Calculated properties

With hybrid DFT (HSE06), we obtain for Hf<sub>2</sub>PdAu<sub>3</sub> (P4mm) a density of states N(E) averaged over approximately E<sub>F</sub> ± 0.4 eV of 0.205 states/eV per atom.

When AgVO3 (C2/c) is measured, the highest zone-centre phonon is 930 cm⁻¹ (powder, ATR-FTIR). Calculations on AgVO<sub>3</sub> (Cm) with DFT (PBEsol) (remark: without LO-TO splitting) yield a top zone-centre optical mode of 938 1/cm.

With DFT (PBEsol), we obtain for PdCuSbO (P4/nmm) a volume of 17.9 Å^3/atom.

Calculations on Ba<sub>2</sub>HfZrN<sub>4</sub> (I-4) with OFR2 yield an E<sub>f</sub> of -1.49 eV/atom.

Calculations on SnSi5 (Cmc21) with PET-OMAD-S (machine-learned potential) yield an E<sub>f</sub> of 0.17 eV/atom.

Calculations on Ti2ZnN (P63/mmc) (-2.4% uniaxial strain along [1-100]) with DFT (PBEsol) yield a density of states N(E) averaged over approximately E<sub>F</sub> ± 0.2 eV of 0.581 states/eV per atom, an E<sub>strained</sub> − E<sub>unstrained</sub> of 6.613 meV atom⁻¹ and a tension-positive uniaxial stress of -6.556 GPa.

With WC, we obtain for Ru<sub>2</sub>CuAl<sub>3</sub> (Cmmm) a density of states N(E) averaged over approximately E<sub>F</sub> ± 0.2 eV of 0.320 states/eV per atom.

Calculations on BaPdS<sub>2</sub>O<sub>6</sub> (C2/c) with DFT (PBEsol) (remark: without LO-TO splitting) yield a top zone-centre optical mode of 996 1/cm.